First-principles data

Q: What does HSE06+D3 give for paraguanajuatite (dibismuth triselenide)?
A: The elastic constant C33 is 55.1 GPa, the elastic constant C44 is 30.2 GPa and the elastic constant C66 is 35.5 GPa.

Task: estimate the r2SCAN+D3 result for corundum-type V2O3 [R-3c].
Answer: isotropic shear modulus 92.6 GPa, isotropic Young's modulus 242 GPa, isotropic Poisson's ratio 0.307, elastic constant C11 309 GPa, elastic constant C12 124 GPa and elastic constant C13 165 GPa
When it is measured, the shear modulus is 81.2 GPa (α-Al2O3 type (trigonal), single crystal, 298 K, Hill average, ultrasonic pulse), the Poisson's ratio is 0.294 (α-Al2O3 type (trigonal), single crystal, 298 K, Hill average, ultrasonic pulse), the C11 is 265 GPa (high-temperature metallic phase, 298 K), the C12 is 71 GPa (trigonal, single crystal, 293 K, ultrasonic) and the C13 is 148 GPa (trigonal, single crystal, 293 K, ultrasonic).

Task: estimate the r2SCANh result for Fe2Mo3O8 [P63mc].
Answer: computed band gap 1.20 eV
When it is measured, the optical gap is 1.0 eV (taken as a direct gap, at room temperature, from a Tauc plot of absorption, on a single crystal).

Q: What does vdW-DF3-opt2 give for trigonal BaCu₂GeS₄ [P3₁21, No. 152]?
A: The energy of formation is -0.89 eV/atom.

Q: What does revPBE give for monazite europium orthophosphate?
A: The spin moment of Eu is 6.12 μB.

Task: estimate the r2SCAN0 result for hexagonal terbium indate [P6₃cm, No. 185].
Answer: energy of formation -2.89 eV/atom

Task: estimate the HSEsol result for cadmium selenochromite spinel.
Answer: elastic constant C33 106 GPa, elastic constant C44 39.7 GPa and elastic constant C66 39.7 GPa

Q: What does PBE0 give for hexagonal Mo₅Ge₃ [P6₃/mcm, No. 193]?
A: The volume is 15.1 Å³/atom.

Q: What does PET-MAD (a learned potential that was trained on r2SCAN), at its own relaxed structure and not DFT's give for orthorhombic CaCl2 [Pnnm]?
A: The energy of formation is -2.74 eV/atom.
Experiment gives CaCl2 (Pnnm) a formation enthalpy of -795.4 kJ/mol (quoted from a thermochemical compilation).

Q: What does r2SCAN+D3 give for orthorhombic CsB₃O₅ (caesium triborate) [P2₁2₁2₁, No. 19]?
A: The lattice constant a is 6.417 Å, the lattice constant b is 8.537 Å and the lattice constant c is 8.724 Å.
In the lab, it shows a = 6.213, b = 8.521, c = 9.17 Å (diffraction, on the paper's own axes).

Q: What does DFT-LDA give for B2 HoRh?
A: The volume is 18.3 Å³/atom.
In experiments on it, the volume is 19.26 Å³/atom (diffraction).

Q: What does PBE0 give for hauerite (MnS2) [Pa-3]?
A: The computed band gap is 3.07 eV.
In the lab, MnS2 (Pa-3) shows a band gap of 2.0 eV (approximate value quoted from Zhou et al.).